Formula	Symmetry	System	Theory	Remark	Result	observed
NiBi2	C2/m	at 0.5 GPa	DFT (r2SCAN)	-	lowest ω<sub>opt</sub>(Γ) (< 0 if imaginary) 52.89 cm-1	-
palmierite-type Nb<sub>2</sub>Ba<sub>3</sub>O<sub>8</sub>	-	-2.4% equibiaxial strain in (0001)	DFT (PBEsol)	-	lowest ω<sub>opt</sub>(Γ) (< 0 if imaginary) -45.25 cm-1; orientationally averaged electronic relative permittivity ε<sub>r</sub>,∞ 3.972; directionally averaged long-wavelength refractive index 1.993; birefringence (n<sub>e</sub> − n<sub>o</sub>) 0.030	-
B<sub>5</sub>N<sub>4</sub>P	Imm2, orthorhombic	-	PET-OMat-S (machine-learned potential)	-	lowest ω<sub>opt</sub>(Γ) (< 0 if imaginary) 299.1 cm-1	-
ZnSnPAs	I212121	-	DFT (r2SCAN)	-	lowest ω<sub>opt</sub>(Γ) (< 0 if imaginary) 75.11 cm-1; lattice thermal conductivity (κ<sub>xx</sub> + κ<sub>yy</sub> + κ<sub>zz</sub>)/3 at 300 K 23.95 W m⁻¹ K⁻¹; isotopically pure lattice thermal conductivity κ<sub>pure</sub> at 300 K, averaged over x, y and z 24.78 W m⁻¹ K⁻¹	ZnSnPAs (alloy, I-42d): thermal conductivity 2.3 W/(m K) (300 K, flash thermal diffusivity)
SnCu<sub>2</sub>Mg	P4/mmm, tetragonal	-	DFT (PBEsol)	-	lowest ω<sub>opt</sub>(Γ) (< 0 if imaginary) 59.06 cm-1	-
SrB2O4	Cccm	-	SevenNet-l3i5 (machine-learned potential)	-	lowest ω<sub>opt</sub>(Γ) (< 0 if imaginary) 37.31 cm-1	-
Sn<sub>3</sub>CoFe<sub>2</sub>	Cmmm, orthorhombic	-	DFT (r2SCAN)	-	lowest ω<sub>opt</sub>(Γ) (< 0 if imaginary) 78.63 cm-1	-
B20 MnSi	P2<sub>1</sub>3, cubic	biaxially strained by +2.25% in the (001) plane, cell otherwise fixed	PET-OMat-S (machine-learned potential)	-	lowest ω<sub>opt</sub>(Γ) (< 0 if imaginary) 186.6 cm-1	-
CuSn2GaO4	C2/m	+3% uniaxial strain along [001], other dimensions held	HSE12s	-	lowest ω<sub>opt</sub>(Γ) (< 0 if imaginary) 70.44 cm-1	-
LaCuSnS3	P21/m	-2% biaxial strain in the (001) plane	DFT (r2SCAN)	doubtful: it relaxed to a cell whose proportions differ from the given one's by over 8%	lowest ω<sub>opt</sub>(Γ) (< 0 if imaginary) 48.34 cm-1; orientationally averaged electronic relative permittivity ε<sub>r</sub>,∞ 7.403; directionally averaged long-wavelength refractive index 2.721	-
reidite (ZrSiO<sub>4</sub>)	I4<sub>1</sub>/a, tetragonal	+0.8% equibiaxial strain in (001)	rigid-ion Morse (force field)	-	lowest ω<sub>opt</sub>(Γ) (< 0 if imaginary) 231.5 cm-1	-
AgSeO3	P21/m	+4.5% biaxial strain in the (001) plane, other dimensions held	hybrid DFT (HSE06)	-	lowest ω<sub>opt</sub>(Γ) (< 0 if imaginary) -311.5 cm-1	-
HfScYMgO<sub>6</sub>	R3, rhombohedral	-2.4% equibiaxial strain in (0001)	DFT (r2SCAN)	-	lowest ω<sub>opt</sub>(Γ) (< 0 if imaginary) 149.4 cm-1; orientationally averaged electronic relative permittivity ε<sub>r</sub>,∞ 3.980; directionally averaged long-wavelength refractive index 1.995; birefringence (n<sub>e</sub> − n<sub>o</sub>) -0.021	-
B19 PdTi	-	-	HISS	-	lowest ω<sub>opt</sub>(Γ) (< 0 if imaginary) 78.98 cm-1	-
SnLi<sub>2</sub>O<sub>3</sub>	Cmmm, orthorhombic	uniaxial ε_[100] = +2.4%, ε<sub>⊥</sub> = 0	rigid-ion Morse (force field)	-	lowest ω<sub>opt</sub>(Γ) (< 0 if imaginary) 185.3 cm-1	-
SbRh3	Pm-3m	-2.4% biaxial strain in the (001) plane	DFT (PBEsol)	-	lowest ω<sub>opt</sub>(Γ) (< 0 if imaginary) 117.0 cm-1	-
ilmenite-type TiZnO<sub>3</sub>	R-3, rhombohedral	-	DFT (PBEsol)	-	lowest ω<sub>opt</sub>(Γ) (< 0 if imaginary) 135.2 cm-1; lattice thermal conductivity (κ<sub>xx</sub> + κ<sub>yy</sub> + κ<sub>zz</sub>)/3 at 300 K 5.846 W m⁻¹ K⁻¹; lattice thermal conductivity κ<sub>⊥</sub> (normal to c) at 300 K 6.206 W m⁻¹ K⁻¹; lattice contribution to the c-axis thermal conductivity at 300 K 5.126 W m⁻¹ K⁻¹; isotopically pure lattice thermal conductivity κ<sub>pure</sub> at 300 K, averaged over x, y and z 5.893 W m⁻¹ K⁻¹	-
hcp Cd	P6<sub>3</sub>/mmc, hexagonal	pressure: 3 GPa	PET-OMat-S (machine-learned potential)	doubtful: it relaxed to a cell whose proportions differ from the given one's by over 8%	lowest ω<sub>opt</sub>(Γ) (< 0 if imaginary) 68.84 cm-1	-
ZnMg<sub>3</sub>Ge<sub>2</sub>O<sub>8</sub>	R-3m, rhombohedral	-	DFT (r2SCAN)	-	lowest ω<sub>opt</sub>(Γ) (< 0 if imaginary) 146.4 cm-1; orientationally averaged electronic relative permittivity ε<sub>r</sub>,∞ 3.404; directionally averaged long-wavelength refractive index 1.845; birefringence (n<sub>e</sub> − n<sub>o</sub>) -0.034	-
Zn<sub>3</sub>CdBe<sub>4</sub>S<sub>8</sub>	P3m1, trigonal	-	DFT (r2SCAN)	-	lowest ω<sub>opt</sub>(Γ) (< 0 if imaginary) 35.09 cm-1; lattice thermal conductivity (κ<sub>xx</sub> + κ<sub>yy</sub> + κ<sub>zz</sub>)/3 at 300 K 12.94 W m⁻¹ K⁻¹; lattice thermal conductivity κ<sub>⊥</sub> (normal to c) at 300 K 15.48 W m⁻¹ K⁻¹; lattice contribution to the c-axis thermal conductivity at 300 K 7.881 W m⁻¹ K⁻¹; isotopically pure lattice thermal conductivity κ<sub>pure</sub> at 300 K, averaged over x, y and z 13.59 W m⁻¹ K⁻¹	-
SnCu<sub>2</sub>Ca	R-3m, rhombohedral	-	DFT (PBEsol)	-	lowest ω<sub>opt</sub>(Γ) (< 0 if imaginary) 45.11 cm-1; phonon contribution to the basal-plane electrical resistivity at 300 K 14.30 uOhm cm; c-axis electron-phonon resistivity at 300 K 46.87 uOhm cm; electron-phonon coupling constant λ 0.367; electron MFP at 300 K 10.14 nm	-
Si3Se4	Pbam	+0.8% uniaxial strain along [010]	DFT (r2SCAN)	-	lowest ω<sub>opt</sub>(Γ) (< 0 if imaginary) 27.77 cm-1	-
InTl<sub>2</sub>KBr<sub>4</sub>	P2/m, monoclinic	-	DFT (r2SCAN)	-	lowest ω<sub>opt</sub>(Γ) (< 0 if imaginary) 17.39 cm-1; orientationally averaged electronic relative permittivity ε<sub>r</sub>,∞ 4.190; directionally averaged long-wavelength refractive index 2.047	-
Al<sub>2</sub>BPAs<sub>2</sub>	P3m1, trigonal	pressure: 3 GPa	DFT (r2SCAN)	-	lowest ω<sub>opt</sub>(Γ) (< 0 if imaginary) 67.23 cm-1; lattice thermal conductivity (κ<sub>xx</sub> + κ<sub>yy</sub> + κ<sub>zz</sub>)/3 at 300 K 18.19 W m⁻¹ K⁻¹; lattice thermal conductivity κ<sub>⊥</sub> (normal to c) at 300 K 17.46 W m⁻¹ K⁻¹; lattice contribution to the c-axis thermal conductivity at 300 K 19.66 W m⁻¹ K⁻¹; isotopically pure lattice thermal conductivity κ<sub>pure</sub> at 300 K, averaged over x, y and z 18.21 W m⁻¹ K⁻¹	-
ordered GaAs<sub>0.8</sub>Sb<sub>0.2</sub>	Imm2, orthorhombic	-	GFN1-xTB (tight binding)	-	lowest ω<sub>opt</sub>(Γ) (< 0 if imaginary) 35.00 cm-1	-
HgZr<sub>2</sub>N	Cmcm, orthorhombic	cell parameters taken from Zr<sub>2</sub>ZnN	DFT (PBEsol)	-	lowest ω<sub>opt</sub>(Γ) (< 0 if imaginary) 56.37 cm-1	-
SnZnO<sub>3</sub>	C2/m, monoclinic	-	rigid-ion Morse (force field)	-	lowest ω<sub>opt</sub>(Γ) (< 0 if imaginary) 84.67 cm-1	-
AgCaSeCl	R-3m, rhombohedral	-	r2SCAN+D3(BJ)	-	lowest ω<sub>opt</sub>(Γ) (< 0 if imaginary) 49.93 cm-1	-
lonsdaleite-type Sn	-	-0.5% equibiaxial strain in (0001)	MACE-MPA-0 (machine-learned potential)	-	lowest ω<sub>opt</sub>(Γ) (< 0 if imaginary) 36.81 cm-1	-
GaZn<sub>2</sub>CuTe<sub>4</sub>	I-42m, tetragonal	biaxially strained by +1.6% in the (100) plane, cell otherwise fixed	DFT (r2SCAN)	-	lowest ω<sub>opt</sub>(Γ) (< 0 if imaginary) 60.21 cm-1	-
Ac<sub>2</sub>SrS<sub>2</sub>H<sub>4</sub>	I4/mmm, tetragonal	-	SOGGA	-	lowest ω<sub>opt</sub>(Γ) (< 0 if imaginary) 58.18 cm-1; orientationally averaged electronic relative permittivity ε<sub>r</sub>,∞ 6.093; directionally averaged long-wavelength refractive index 2.468	-
SnBaS<sub>3</sub>	C2/m, monoclinic	-	SevenNet-l3i5 (machine-learned potential)	-	lowest ω<sub>opt</sub>(Γ) (< 0 if imaginary) 30.68 cm-1	-